First-principles data

GGA-PBEsol gives Zr$_{3}$TiC$_{2}$In$_{2}$ in No. 156 a bulk modulus K of 130 GPa.

r²SCAN+rVV10 predicts that 3R-tungsten disulphide has a bulk modulus K of 61 GPa. When WS2 (P63/mmc) is measured, the bulk modulus is 61 GPa.

HSE predicts that ScAgZnAl in No. 216 (constrained to the ScCuZnAl lattice) has a bulk modulus K of 141 GPa.

PET-OMat-S (machine-learned potential) gives titanium monoselenide (TiSe) in No. 187 (constrained to the ZrSe lattice) a bulk modulus K of 55 GPa.

GGA-PBEsol gives ScCu$_{5}$ in No. 216 a bulk modulus K of 140 GPa.

MACE-MPA-0 (machine-learned potential) predicts that Rh$_{8}$Li$_{3}$ZnGe$_{4}$ in No. 139 has a bulk modulus K of 137 GPa.

GGA-PBEsol predicts that Hf$_{3}$Pd$_{4}$Si$_{4}$ in No. 71 has a bulk modulus K of 185 GPa.

MACE-MPA-0 (machine-learned potential) gives Al$_{2}$ZrO$_{5}$ in No. 63 a bulk modulus K of 153 GPa.

GGA-PBEsol predicts that ZrV$_{5}$ in No. 65 has a bulk modulus K of 160 GPa.

PET-OMat-S (machine-learned potential) predicts that TiCoPtZn in No. 216 (remark: not the ground state) has a bulk modulus K of 173 GPa.

LDA predicts that Ga2SSe2 in P-3m1 has a bulk modulus K of 42 GPa.

r²SCAN predicts that V$_{6}$NiBi$_{2}$ in No. 189 (constrained to the Ti$_{6}$NiBi$_{2}$ lattice) (remark: doubtful) has a bulk modulus K of 60 GPa.

MACE-MPA-0 (machine-learned potential) predicts that FePtAuCu in No. 119 has a bulk modulus K of 173 GPa.

AM05 gives KHCl2 in R-3m (on the lattice of KHBr2) a bulk modulus K of 3 GPa.

GGA-PBEsol predicts that C$_{6}$H$_{28}$N$_{6}$S$_{6}$Ge$_{2}$ in No. 2 has a bulk modulus K of 16 GPa.

PET-MAD-S 1.6 (machine-learned potential) gives Mg$_{3}$CuTi$_{4}$N$_{8}$ in No. 1 a bulk modulus K of 165 GPa.

PET-OMAD-S (machine-learned potential) predicts that Pb$_{4}$MgSe$_{4}$Te in No. 160 has a bulk modulus K of 47 GPa.

PET-OMat-S (machine-learned potential) gives ZnCu$_{2}$Al$_{2}$S$_{6}$ in No. 1 a bulk modulus K of 44 GPa.

SevenNet-l3i5 (machine-learned potential) predicts that Lu$_{2}$CN$_{2}$O$_{2}$ in No. 164 has a bulk modulus K of 136 GPa.

optPBE-vdW predicts that monoclinic palladium diselenide has a bulk modulus K of 49 GPa.

GGA-PBEsol predicts that Pt$_{4}$Cd$_{3}$Al in No. 139 (remark: doubtful) has a bulk modulus K of 177 GPa.

r²SCAN predicts that La$_{2}$FeIr$_{4}$Ga$_{3}$ in No. 115 (remark: not the ground state) has a bulk modulus K of 144 GPa.

r²SCAN gives VFeCoNi in No. 47 (remark: doubtful) a bulk modulus K of 183 GPa.

MACE-MPA-0 (machine-learned potential) predicts that NaGaGeO$_{4}$ in No. 82 has a bulk modulus K of 48 GPa.

GGA-PBEsol gives Al$_{3}$ScO$_{6}$ in No. 148 a bulk modulus K of 208 GPa.

r²SCAN gives HfIrCuIn in No. 216 a bulk modulus K of 176 GPa.

r²SCAN+D3(BJ) predicts that mercuric telluride (HgTe) in No. 62 has a bulk modulus K of 21 GPa. In experiments on HgTe (F-43m), the bulk modulus is 42.3 GPa.

LDA predicts that L12 Cu$_{3}$Ag has a bulk modulus K of 172 GPa.

HSE gives TaCr$_{2}$AlC$_{2}$ in No. 194 a bulk modulus K of 162 GPa.

GGA-PBEsol gives ZrV$_{2}$S in No. 63 (constrained to the ZrTi$_{2}$S lattice) a bulk modulus K of 114 GPa.

GGA-PBEsol gives HfAl2F8 in C2/m a bulk modulus K of 53 GPa.

WC gives VAg$_{3}$ in No. 221 a bulk modulus K of 111 GPa.